First-principles data

Heusler ScCo2Sn, +3% biaxial strain in the (001) plane, other dimensions held / HSE06 hybrid DFT / mean density of states in a window of roughly ±0.2 eV centred on EF 0.421 states/eV per atom / spin polarization near EF -53.61 % / highest spin moment of any atom 1.877 Bohr magnetons; vs experiment: unstrained ScCo2Sn (Fm-3m): ordered moment 0.55 μB (for Co, magnetization at 5 K)
TiPdGe [P63/mmc] / r2SCAN+D3(BJ)+SOC (remark: doubtful) / mean density of states in a window of roughly ±0.2 eV centred on EF 0.732 states/eV per atom
SrPdAuSi2 (strontium palladium gold silicide) [I-4m2] / r2SCAN+SOC / mean density of states in a window of roughly ±0.2 eV centred on EF 0.416 states/eV per atom
intermetallic LaTa2Ru3 [P4/mmm] / LAK / mean density of states in a window of roughly ±0.2 eV centred on EF 0.640 states/eV per atom
intermetallic Ti2Ag [I4/mmm], +2% uniaxial strain along [100] / DFT-LDA / mean density of states in a window of roughly ±0.2 eV centred on EF 0.720 states/eV per atom / Fermi velocity averaged over the Fermi surface 3.277 10⁵ m/s / strain energy 1.579 meV per atom / longitudinal stress in uniaxial tension (+) or compression (−) 1.759 GPa
MgTi2C (magnesium titanium carbide) [R3m] / DFT-LDA / mean density of states in a window of roughly ±0.2 eV centred on EF 0.724 states/eV per atom / Fermi velocity averaged over the Fermi surface 2.609 10⁵ m/s
CaScTaCu2 [I-4m2] / HISS (remark: doubtful: it relaxed to a cell whose proportions differ from the given one's by over 8%) / mean density of states in a window of roughly ±0.2 eV centred on EF 1.009 states/eV per atom
intermetallic AlPdAu6 [I4/mmm] / WC / mean density of states in a window of roughly ±0.2 eV centred on EF 0.294 states/eV per atom
intermetallic AlPt2Ga [I4/mmm] / WC / mean density of states in a window of roughly ±0.2 eV centred on EF 0.382 states/eV per atom / Fermi velocity averaged over the Fermi surface 8.799 10⁵ m/s / free-carrier plasma energy averaged over all directions 7.640 eV / intraband plasma frequency ωp (E ∥ ab) 7.618 eV / c-axis Drude plasma frequency 7.684 eV / ρ0λ averaged over transport directions 8.022 10⁻¹⁶ Ω m²
intermetallic MgTa2Ti [P4/mmm] / r2SCAN meta-GGA / mean density of states in a window of roughly ±0.2 eV centred on EF 0.963 states/eV per atom / Fermi velocity averaged over the Fermi surface 2.802 10⁵ m/s
AuCu2Sn [Amm2] / DFT-LDA / mean density of states in a window of roughly ±0.2 eV centred on EF 0.260 states/eV per atom
LaZnSi (lanthanum zinc silicide) [P-6m2], +1% biaxial strain in the (0001) plane / r2SCAN meta-GGA / mean density of states in a window of roughly ±0.2 eV centred on EF 0.655 states/eV per atom / Fermi velocity averaged over the Fermi surface 3.467 10⁵ m/s / strain energy 2.627 meV per atom / direction-averaged in-plane stress σip (positive for tension) 1.848 GPa
MoAl [Pmma] / MS-PBEl / mean density of states in a window of roughly ±0.2 eV centred on EF 0.574 states/eV per atom / Fermi velocity averaged over the Fermi surface 5.036 10⁵ m/s
ScMo5 [C2/m], +1.5% biaxial strain in the (001) plane / r2SCAN meta-GGA / mean density of states in a window of roughly ±0.2 eV centred on EF 0.661 states/eV per atom / strain energy 8.700 meV per atom / direction-averaged in-plane stress σip (positive for tension) 5.554 GPa
intermetallic WTaMoRu [P4mm] / PBEsol+SOC / mean density of states in a window of roughly ±0.2 eV centred on EF 0.706 states/eV per atom / Fermi velocity averaged over the Fermi surface 3.387 10⁵ m/s
intermetallic HfRu2Ga [P4/mmm] / DFT (PBEsol) / mean density of states in a window of roughly ±0.2 eV centred on EF 0.569 states/eV per atom / Fermi velocity averaged over the Fermi surface 4.395 10⁵ m/s / Hill shear modulus 92.70 GPa / Young's modulus (Voigt–Reuss–Hill average) 243.7 GPa / elastic constant C11 323.8 GPa / elastic constant C12 165.5 GPa
intermetallic Rh3In [I4/mmm] / HSE06 hybrid DFT / mean density of states in a window of roughly ±0.2 eV centred on EF 0.417 states/eV per atom / Fermi velocity averaged over the Fermi surface 3.196 10⁵ m/s
GaAlNAs [P-4m2], on the lattice of GaAlNP / DFT-LDA / mean density of states in a window of roughly ±0.2 eV centred on EF 0.151 states/eV per atom
intermetallic Mg2NiAg [P4/mmm] / SCAN+rVV10 / mean density of states in a window of roughly ±0.2 eV centred on EF 0.437 states/eV per atom / Fermi velocity averaged over the Fermi surface 6.747 10⁵ m/s
In3GaN2As2 [P3m1] / mBEEF / mean density of states in a window of roughly ±0.2 eV centred on EF 0.089 states/eV per atom
intermetallic Ti2Ir [I4/mmm] / r2SCAN+rVV10 / mean density of states in a window of roughly ±0.2 eV centred on EF 0.401 states/eV per atom / Fermi velocity averaged over the Fermi surface 4.606 10⁵ m/s
intermetallic AgIn3 [P4/mmm] / r2SCAN meta-GGA (remark: doubtful) / mean density of states in a window of roughly ±0.2 eV centred on EF 0.333 states/eV per atom
intermetallic CaBi [P6_3/mmc], -1.6% biaxial strain in the (0001) plane / DFT-LDA / mean density of states in a window of roughly ±0.2 eV centred on EF 0.335 states/eV per atom / Fermi velocity averaged over the Fermi surface 7.930 10⁵ m/s / direction-averaged in-plane stress σip (positive for tension) -1.511 GPa
intermetallic SrHgSn [P6_3mc], +2% uniaxial strain along [0001], other dimensions held / BEEF-vdW / mean density of states in a window of roughly ±0.2 eV centred on EF 0.217 states/eV per atom / strain energy 1.090 meV per atom / longitudinal stress in uniaxial tension (+) or compression (−) 0.580 GPa